[EAM (force field)] Mo5W [Cmmm]: average volume per atom = 15.7 A^3/atom
[PBEsol] Nb1 Ni1 Sn1 [F4̄3m]: average volume per atom = 17.4 A^3/atom
[SevenNet-0 (machine-learned potential)] Pb3 Si5 [I4̄2m]: minimum optical phonon frequency ω_min at the Γ point (imaginary modes negative) = 31.67 cm-1
[r2SCAN] Al3 Hf1 N3 Zr5 [Cm], at the lattice parameters of HfZr₅Ga₃N₃: DOS within ~0.4 eV of E_F = 0.363 states/eV per atom
[r2SCAN] Ag1 Al6 Cu1 [Cmmm]: DOS within ~0.2 eV of E_F = 0.285 states/eV per atom
[r²SCANh] ZrTiS4 [Imma]: calculated band gap = 0.61 eV
[HSE06] Ni2 Pd1 Pt1 Si2 [P4mm] (remark: without LO-TO splitting): top zone-centre optical mode = 451 cm-1
[PET-OMat-S (machine-learned potential)] Fe2MnPd [Cmmm] (remark: not the ground state): minimum optical phonon frequency ω_min at the Γ point (imaginary modes negative) = 90.73 cm-1
[PBEsol] Pb4 S1 Se2 Te1 [P4mm]: minimum optical phonon frequency ω_min at the Γ point (imaginary modes negative) = -41.02 cm-1
[PBEsol] Be5 Cd1 Hg1 S7 [R3m]: CBM effective mass = 0.40 m_e
[r2SCAN] As3 Be4 Rb1 [P4/mmm] (remark: without LO-TO splitting): top zone-centre optical mode = 560 cm-1
[GW (G₀W₀@PBEsol)] zinc-blende boron arsenide, +1% strain applied along the [001] axis: calculated band gap = 1.72 eV [experiment: unstrained BAs (cubic (zinc blende), F-43m): band gap = 1.82 eV (single crystal, 300 K, UV-visible absorption)]
[HSE06] Al7 As3 P2 Sb2 [R3m]: CBM effective mass = 0.34 m_e
[PBEsol] Al1 Mg1 Rh2 [P4/mmm]: elastic tensor component C13 = 112.2 GPa, elastic tensor component C33 = 292.9 GPa, elastic tensor component C44 = 103.1 GPa, polycrystalline Poisson's ratio ν (Hill average) = 0.261, polycrystalline longitudinal elastic wave velocity v_l = 6.236 km s⁻¹, S-wave velocity of the polycrystalline material = 3.547 km s⁻¹
[rigid-ion Morse (force field)] K2NiF4-type barium orthostannate: average volume per atom = 16.4 A^3/atom [experiment: volume = 16.17 Å³/atom (diffraction)]
[PBEsol] Cd1 Se2 Te1 Zn2 [P3m1]: calculated band gap = 0.00 eV